When unstrained Cu2NiSn (Fm-3m) is measured, the volume is 13.26 Å³/atom (diffraction). PET-OMat-S (machine-learned potential) predicts that Cu2NiSn intermetallic (Cmcm) (+1% equibiaxial strain in (001)) has a volume per atom of 14 Å3/atom.

PBEsol+D3(BJ) predicts that SnC (tin carbide) (P6_3mc) has a volume per atom of 16 Å3/atom.

PBE gives YCr4Fe8 intermetallic (I4/mmm) a volume per atom of 12 Å3/atom.

PET-OMat-S (machine-learned potential) gives Ru4Ir3 intermetallic (R-3m) a volume per atom of 14 Å3/atom.

PBEsol gives AgLiBi2O6 (R3) a volume per atom of 13 Å3/atom.

PBE predicts that Y6AuCd intermetallic (Pm-3) (external pressure of 6 GPa) has a volume per atom of 25 Å3/atom.

PBEsol gives SnGe4SSe4 (C2/m) a volume per atom of 22 Å3/atom.

r2SCAN gives Pb2ZrSnO6 (lead zirconium tin oxide) (I4mm) a volume per atom of 14 Å3/atom.

SevenNet-0 (machine-learned potential) gives Mg3ZnSe4 (Pm-3m) a volume per atom of 21 Å3/atom.

PBE predicts that InAl3P4 (indium aluminum phosphide) (P3m1) has a volume per atom of 22 Å3/atom.

PBEsol predicts that TaW4C5 (tantalum tungsten carbide) (P-6m2) (+3% equibiaxial strain in (0001)) has a volume per atom of 11 Å3/atom.

Measurements on Rb2KFeF6 (Fm-3m) find a volume of 17.44 Å³/atom (293 K, diffraction). revPBE gives elpasolite Rb2KFeF6 a volume per atom of 19 Å3/atom.

r2SCAN gives Ba2TaZrO6 (barium tantalum zirconium oxide) (P4/mmm) (external pressure of 5 GPa) a volume per atom of 14 Å3/atom.

PET-MAD-S 1.6 (machine-learned potential) predicts that Sn4Ge9Si3 (P3m1) has a volume per atom of 25 Å3/atom.

MACE-MPA-0 (machine-learned potential) gives GdTlSeTe (R3m) a volume per atom of 33 Å3/atom.

In the lab, RuO2 (P42/mnm) at ambient pressure shows a volume of 10.46 Å³/atom (diffraction). GFN1-xTB (tight binding) predicts that rutile ruthenium dioxide (external pressure of 4.5 GPa) has a volume per atom of 10 Å3/atom.

PET-MAD-S 1.6+D3(BJ) (machine-learned potential) predicts that AlB5N6 (Amm2) has a volume per atom of 10 Å3/atom.

As measured, unstrained Zr2Ni (I4/mcm) has a volume of 18.47 Å³/atom (diffraction). CHGNet 0.3.0 (machine-learned potential) predicts that CuAl2-type Zr2Ni (+1.5% equibiaxial strain in (100)) has a volume per atom of 19 Å3/atom.

PBE predicts that IrCo2Si6 (iridium cobalt silicide) (Immm) has a volume per atom of 14 Å3/atom.

PET-OMat-S (machine-learned potential) gives In3O4 (indium oxide) (Fd-3m) a volume per atom of 15 Å3/atom.

PBEsol gives In4BrClI2 (Cm) (at 1.5 GPa) a volume per atom of 30 Å3/atom.

When InN (P63mc) is measured, the volume is 15.39 Å³/atom (diffraction). revTPSS predicts that rock-salt InN (Fm-3m) has a volume per atom of 13 Å3/atom.

Experiment gives PbSnO3 (Fd-3m) a volume of 15.39 Å³/atom (diffraction). PBEsol predicts that PbSnO3 (lead metastannate) (P4mm) has a volume per atom of 14 Å3/atom.

PBE predicts that SnGe2Si (Cm) (uniaxial [100] strain of +1.5%) has a volume per atom of 26 Å3/atom.